{"compound": "intermetallic TiFe2Cd", "space_group": "P4/mmm", "method": "MACE-MPA-0 (machine-learned potential)", "elastic modulus C44 [GPa]": 94.00, "Hill-averaged Poisson ratio": 0.310, "longitudinal sound velocity vl (polycrystalline) [km/s]": 5.022, "speed of sound (shear waves, polycrystal) [km/s]": 2.633, "Debye characteristic temperature from elastic data [K]": 360.3}
{"compound": "intermetallic Pd2Ag3", "space_group": "R-3m", "method": "SevenNet-l3i5 (machine-learned potential)", "elastic modulus C44 [GPa]": 31.09, "Hill-averaged Poisson ratio": 0.358, "longitudinal sound velocity vl (polycrystalline) [km/s]": 4.002, "speed of sound (shear waves, polycrystal) [km/s]": 1.879, "Debye characteristic temperature from elastic data [K]": 245.7}
{"compound": "gold indium oxide AuInO2", "space_group": "R-3m", "method": "MACE-MPA-0 (machine-learned potential)", "elastic modulus C44 [GPa]": 27.90, "Hill-averaged Poisson ratio": 0.345, "longitudinal sound velocity vl (polycrystalline) [km/s]": 4.142, "speed of sound (shear waves, polycrystal) [km/s]": 2.016, "Debye characteristic temperature from elastic data [K]": 270.1}
{"compound": "intermetallic Pt4CoNi5", "space_group": "P4/mmm", "method": "PBEsol", "elastic modulus C44 [GPa]": 139.6, "Hill-averaged Poisson ratio": 0.315, "longitudinal sound velocity vl (polycrystalline) [km/s]": 5.060, "speed of sound (shear waves, polycrystal) [km/s]": 2.628, "Debye characteristic temperature from elastic data [K]": 378.3}
{"compound": "intermetallic La2SmAg", "space_group": "I4/mmm", "method": "MACE-MPA-0 (machine-learned potential)", "remark": "not the ground state", "elastic modulus C44 [GPa]": 25.71, "Hill-averaged Poisson ratio": 0.274, "longitudinal sound velocity vl (polycrystalline) [km/s]": 3.000, "speed of sound (shear waves, polycrystal) [km/s]": 1.675, "Debye characteristic temperature from elastic data [K]": 175.9}
{"compound": "L12 Ni3Ge", "method": "LDA", "elastic modulus C44 [GPa]": 125.8, "Hill-averaged Poisson ratio": 0.312, "longitudinal sound velocity vl (polycrystalline) [km/s]": 6.280, "speed of sound (shear waves, polycrystal) [km/s]": 3.281, "Debye characteristic temperature from elastic data [K]": 497.7, "experiment": "C44 103 GPa (single crystal)"}
{"compound": "yttrium aluminum oxide Y3AlO6", "space_group": "R3", "method": "MACE-MPA-0 (machine-learned potential)", "elastic modulus C44 [GPa]": 71.06, "Hill-averaged Poisson ratio": 0.303, "longitudinal sound velocity vl (polycrystalline) [km/s]": 6.970, "speed of sound (shear waves, polycrystal) [km/s]": 3.705, "Debye characteristic temperature from elastic data [K]": 524.1}
{"compound": "ordered Cd0.5Hg0.5BeS2", "space_group": "I-42m", "method": "MACE-MPA-0 (machine-learned potential)", "elastic modulus C44 [GPa]": 33.54, "Hill-averaged Poisson ratio": 0.303, "longitudinal sound velocity vl (polycrystalline) [km/s]": 4.598, "speed of sound (shear waves, polycrystal) [km/s]": 2.446, "Debye characteristic temperature from elastic data [K]": 300.8}
{"compound": "yttrium nickel aluminum germanide Y2Ni3AlGe4", "space_group": "P-4m2", "method": "MACE-MPA-0 (machine-learned potential)", "elastic modulus C44 [GPa]": 24.15, "Hill-averaged Poisson ratio": 0.359, "longitudinal sound velocity vl (polycrystalline) [km/s]": 4.824, "speed of sound (shear waves, polycrystal) [km/s]": 2.260, "Debye characteristic temperature from elastic data [K]": 296.3}
{"compound": "1T-TiS2", "method": "r2SCAN+D3(BJ)", "elastic modulus C44 [GPa]": 15.54, "Hill-averaged Poisson ratio": 0.207}
{"compound": "indium bismuth antimonide In2BiSb", "space_group": "P-4m2", "method": "PBEsol", "elastic modulus C44 [GPa]": 20.75, "Hill-averaged Poisson ratio": 0.318, "longitudinal sound velocity vl (polycrystalline) [km/s]": 3.072, "speed of sound (shear waves, polycrystal) [km/s]": 1.589, "Debye characteristic temperature from elastic data [K]": 159.9}
{"compound": "BiAgSeTe", "space_group": "R-3m", "method": "MACE-MPA-0+D3(BJ) (machine-learned potential)", "elastic modulus C44 [GPa]": 12.57, "Hill-averaged Poisson ratio": 0.359, "longitudinal sound velocity vl (polycrystalline) [km/s]": 2.584, "speed of sound (shear waves, polycrystal) [km/s]": 1.212, "Debye characteristic temperature from elastic data [K]": 133.5}
{"compound": "Mn2FeRh2CoAl2", "space_group": "P-4m2", "method": "PET-OMat-S (machine-learned potential)", "elastic modulus C44 [GPa]": 117.3, "Hill-averaged Poisson ratio": 0.265, "longitudinal sound velocity vl (polycrystalline) [km/s]": 5.874, "speed of sound (shear waves, polycrystal) [km/s]": 3.320, "Debye characteristic temperature from elastic data [K]": 472.0}
{"compound": "Zr3Pt3Ge2Si", "space_group": "P-62m", "method": "MACE-MPA-0 (machine-learned potential)", "elastic modulus C44 [GPa]": 97.31, "Hill-averaged Poisson ratio": 0.315, "longitudinal sound velocity vl (polycrystalline) [km/s]": 4.799, "speed of sound (shear waves, polycrystal) [km/s]": 2.496, "Debye characteristic temperature from elastic data [K]": 322.5}
{"compound": "intermetallic Ni4Cu3", "space_group": "I4/mmm", "method": "MACE-MPA-0 (machine-learned potential)", "elastic modulus C44 [GPa]": 104.7, "Hill-averaged Poisson ratio": 0.312, "longitudinal sound velocity vl (polycrystalline) [km/s]": 5.421, "speed of sound (shear waves, polycrystal) [km/s]": 2.832, "Debye characteristic temperature from elastic data [K]": 419.4}
{"compound": "Ba2Mn3Sb2O2", "space_group": "I4/mmm", "method": "PET-OMat-S (machine-learned potential)", "remark": "doubtful: it relaxed to a cell whose proportions differ from the given one's by over 8%", "elastic modulus C44 [GPa]": 33.66, "Hill-averaged Poisson ratio": 0.243, "longitudinal sound velocity vl (polycrystalline) [km/s]": 4.034, "speed of sound (shear waves, polycrystal) [km/s]": 2.349, "Debye characteristic temperature from elastic data [K]": 270.3}